Simulation summary

Sr3Ga2O6 in I4/mmm, interstitial potassium atom | a hydrogen-like model (on r²SCAN's band mass) (remark: a hydrogen-like estimate) | donor level below the CBM: 0.02 eV | energy separation between the deepest defect level and the nearest band edge: 0.02 eV
V5Ge3 in I4/mcm, compare: elements | DFT (LDA) | V_LDA: 13.02 Å3/atom | LDA formation energy: -0.436 eV per atom | largest atomic magnetic moment in the local density approximation: 0.00 μ_B [measured: formation enthalpy = -331.8 kJ/mol (tetragonal, 298 K); V5Ge3 (P63/mcm): volume = 14.23 Å³/atom (diffraction)]
K2LiAlP2 in Ibam | hybrid DFT (HSE06) | volume per atom: 23.0 Å3/atom
CaNi6Zn6 in Immm | DFT (r2SCAN) | magnetization M: 0.00 μB per atom
Zn3V2TeO10 in P21/c | DFT (r2SCAN) | enthalpy of formation: -1.97 eV per atom
AlSbI6 in C2/m | r²SCAN+rVV10 | crystal density: 4.48 g/cm³ | energy relative to competing phases: 5 meV/atom | cohesive energy: 2.45 eV per atom [measured: AlSbI6 (monoclinic): density = 4.39 g/cm³ (calculated from X-ray cell)]
Ti4GeN2 in P6_3/mmc | DFT (r2SCAN) | enthalpy of formation: -1.33 eV per atom
Ti3Se in Cmcm | DFT (r2SCAN) | volume per atom: 16.3 Å3/atom
LaGdO2 in I4_1/amd | DFT (r2SCAN) | G: 73 GPa | Young modulus: 187 GPa
Y4Pd12P in Im-3m, (111) surface | RPBE | DFT-RPBE adsorption energy E_ads of C: 2.52 eV
TaBO4 in I4_1/amd, (101) slab | DFT (r2SCAN) | surface energy γ: 1.00 J/m²
Mg2AsN3 in Cmc2_1, magnesium interstitial | r²SCAN, against HSE06's band edges | donor level below the CBM: 1.26 eV | acceptor ionisation energy (EA − EV): 3.71 eV | energy separation between the deepest defect level and the nearest band edge: 1.26 eV
Nb6Ni16Si7 in Fm-3m | DFT (r2SCAN) | crystal density: 8.08 g/cm³ | energy relative to competing phases: -61 meV/atom | cohesive energy: 5.63 eV per atom | DOS at EF: 0.63 per eV per atom
Lu2CoGa3 in P-3m1, (11-21) slab | DFT (r2SCAN) (remark: perhaps lowered by a distortion) | surface energy γ: 1.46 J/m²
La2InSi2 in P4/mbm | r²SCAN+rVV10 | magnetization M: 0.00 μB per atom
DyAsTe in Pnma | optB86b-vdW | enthalpy of formation: -1.24 eV per atom
Hf2ZrN2 in R-3m | DFT (r2SCAN) | elongation of the Wulff shape: 1.13 | flatness of the Wulff polyhedron: 1 | fractional area of the dominant set of symmetry-equivalent faces on the Wulff polyhedron: 94 % | weighted surface energy of the Wulff shape: 1.75 J/m² | formation energy ΔEf for a 5 nm crystallite: -1.391 eV per atom | Wadell sphericity of the Wulff polyhedron: 0.83
CsAg2BiS3 in P2_1/c | r²SCAN+rVV10 | crystal density: 5.92 g/cm³ | energy relative to competing phases: -2 meV/atom | cohesive energy: 3.28 eV per atom
Sc2Mn12Si7 in P-6 | DFT (r2SCAN) | crystal density: 5.30 g/cm³ | energy relative to competing phases: 40 meV/atom | cohesive energy: 4.19 eV per atom | DOS at EF: 0.36 per eV per atom
Ti3MoC3 in Cmcm | DFT (r2SCAN) | computed electronic band gap: 0.00 eV
YHO in R-3m | vdW-DF3-opt2 | magnetization M: 0.00 μB per atom
wurtz-stannite Cu2CdSiSe4 | DFT-PBEsol | G: 25 GPa | Young modulus: 68 GPa
Sr2GaO3Br in P4/nmm | hybrid DFT (HSE06) | computed electronic band gap: 4.00 eV
K2Pt3Te4 in Fmmm | r²SCAN+rVV10 | K0: 25 GPa